First-principles data

With r2SCAN+rVV10, we obtain for CdGa2GeN4 (I-42m) a bulk modulus K of 184 GPa.

With Boltzmann equation in PET-MAD, on a structure that the potential relaxed and DFT didn't, we obtain for ZnIn3SnP5 (C222) (temperature: 300) an average lattice thermal conductivity at 300 K from the Boltzmann transport equation with a machine-learned potential of 33.30 W/mK, a highest principal lattice thermal conductivity at 300 K from the Peierls–Boltzmann equation with a machine-learned force field of 36.13 W/mK, a smallest eigenvalue of κ_lat (ML potential, phonon BTE, T = 300 K) of 28.62 W/mK, a κL,max/κL,min at 300 K (MLIP, BTE) of 1.26, an average isotopically pure lattice thermal conductivity at 300 K (BTE, machine-learning potential) of 35.68 W/mK and a mode-averaged relative phonon linewidth ⟨Γ/ω⟩ (MLFF + BTE, 300 K) of 0.35 %.

Calculations on ZnWN2 (P63/mmc) with r2SCAN yield an atomic volume of 9.8 Å3/atom.

Calculations on the (110) surface of Bi2MgO6 (P42/mnm) with r2SCAN yield a surface energy per unit area of 1.05 J m-2.

With r2SCAN+rVV10, we obtain for Cs5RbIn2Bi2As2 (C2/m) a decomposition energy (negative if stable) of 25 meV per atom.

Calculations on the Cu2GeSe3 (100) surface (Pnma) with r2SCAN yield a surface energy per unit area of 0.25 J m-2.

Calculations on Ti2TaB4 (Imm2) with r2SCAN yield an atomic volume of 9.9 Å3/atom.

Calculations on ZnAl2TiN4 (Pc) with r2SCAN yield a clamped-ion dielectric permittivity ε(∞) of 5.59, a lowest optical phonon frequency at Γ of 146 cm-1, a highest Γ-point phonon frequency including LO–TO splitting of 859 cm-1 and an average frequency ω_avg of the polar lattice vibrations of 478 cm-1.

Calculations on MgSnN2 (Cmmm) (start: r²SCAN) with GW (G0W0 from r2SCAN) yield a calculated bandgap of 2.27 eV. In the lab, MgSnN2 (alloy, Fm-3m) shows a band gap of 2.3 eV.

With r2SCAN, we obtain for Rb2TlInSe4 (I-42m) a mass density of 5.34 g/cc, a decomposition energy (negative if stable) of 10 meV per atom and a cohesive energy of 2.97 eV per atom.

Calculations on La2AcTaNb2O12 (Cc) with HSEsol yield a mass density of 7.29 g/cc and a decomposition energy (negative if stable) of 18 meV per atom.

Calculations on CdInGaGeN4 (P1) with r2SCAN yield a calculated lowest direct bandgap of 0.88 eV.